Calculated properties

DFT-r2SCAN run on SnGeS4 (space group P21) finished: average volume per atom = 27.4 Å³ per atom
DFT-HSE06 run on Hf5Cd (space group P4/mmm) finished: average volume per atom = 22.5 Å³ per atom
DFT-r2SCAN run on half-Heusler HfCoBi (space group F-43m) finished: average volume per atom = 19.4 Å³ per atom
DFT-PBEsol run on LiMgTeI (space group R3m) finished: average volume per atom = 32.8 Å³ per atom
DFT (LDA) run on Mg4CuZn (space group I422) finished: average volume per atom = 17.7 Å³ per atom
OFR2 run on magnesium orthogermanate (space group I-42m) finished: average volume per atom = 13.2 Å³ per atom [experiment: Mg2GeO4 (Fd-3m): volume = 10.01 Å³/atom (diffraction)]
DFT-PBEsol run on Cs4Cu3AgPo4 (space group I-42m) finished: average volume per atom = 33.9 Å³ per atom
DFT-r2SCAN run on GaAlO3 (space group R32) finished: average volume per atom = 9.1 Å³ per atom
rev-vdW-DF2 run on hexagonal antiperovskite Ba3NBi finished: average volume per atom = 35.2 Å³ per atom
PET-OMat-S (machine-learned potential) run on Sr2AgAs (space group R-3m) finished: average volume per atom = 34.7 Å³ per atom
DFT (LDA) run on In4AsSb3 (space group I-42m) finished: average volume per atom = 32.1 Å³ per atom
DFT-r2SCAN run on full-Heusler Co2MnGa finished: average volume per atom = 11.4 Å³ per atom
DFT-HSE06 run on TaWMo2P4 (space group Fmm2) finished: average volume per atom = 14.5 Å³ per atom
DFT-r2SCAN run on TiTaIr2 (space group Pm) finished: average volume per atom = 15.7 Å³ per atom
DFT-HSE06 run on Bi2Sn3P6 (space group R3m) finished: average volume per atom = 22.4 Å³ per atom
HISS+SOC run on C15 NbCr2 (space group Fd-3m), -1.6% uniaxial strain along [001] finished: average volume per atom = 13.5 Å³ per atom [experiment: unstrained NbCr2 (Fd-3m): volume = 14.13 Å³/atom (diffraction)]
HISS run on LaYS2 (space group R-3m) finished: average volume per atom = 22.9 Å³ per atom
WC run on Au8SnSi (space group P-42m) finished: average volume per atom = 19.4 Å³ per atom
HISS run on Sc2AgCu (space group Cmcm) finished: average volume per atom = 18.9 Å³ per atom
r2SCAN+SOC run on B-tantalum pentoxide (space group C2/c) finished: average volume per atom = 12.0 Å³ per atom [experiment: Ta2O5 (Pmmm): volume = 12.73 Å³/atom (diffraction)]
SCAN run on SrCuSb (space group P-6m2) finished: average volume per atom = 25.9 Å³ per atom
DFT-r2SCAN run on magnesium germanium arsenide (space group I-42d) finished: average volume per atom = 24.7 Å³ per atom
DFT-PBEsol run on TiRh7 (space group Fm-3m), (001) plane strained biaxially by +3% finished: average volume per atom = 14.0 Å³ per atom
PET-OMAD-S (machine-learned potential) run on Na8Se3S (space group Pm-3m) finished: average volume per atom = 25.2 Å³ per atom
DFT-PBEsol run on HfW2N2 (space group Immm) finished: average volume per atom = 11.8 Å³ per atom
SevenNet-0 (machine-learned potential) run on Bi3O4I (space group P4/mmm) finished: average volume per atom = 19.9 Å³ per atom
rev-vdW-DF2 run on CaHgI2 (space group R-3m), +3% biaxial strain in the (11-20) plane finished: average volume per atom = 44.4 Å³ per atom
r2SCAN+SOC run on LaCuO3 (space group R-3c), +1.2% [0001] uniaxial strain finished: average volume per atom = 11.5 Å³ per atom [experiment: unstrained LaCuO3 (R-3c): volume = 11.54 Å³/atom (diffraction)]
optPBE-vdW run on La3LuO6 (space group P3m1) finished: average volume per atom = 15.8 Å³ per atom
HSE06+D3(BJ) run on MoSTe (space group Cm), +1.5% [010] uniaxial strain finished: average volume per atom = 20.2 Å³ per atom
MACE-MPA-0 (machine-learned potential) run on Ti2ZnSn (space group I4/mmm) finished: average volume per atom = 17.2 Å³ per atom
DFT-r2SCAN run on MgHg3ZnTe5 (space group R3m), -2.4% [11-20] uniaxial strain finished: average volume per atom = 33.5 Å³ per atom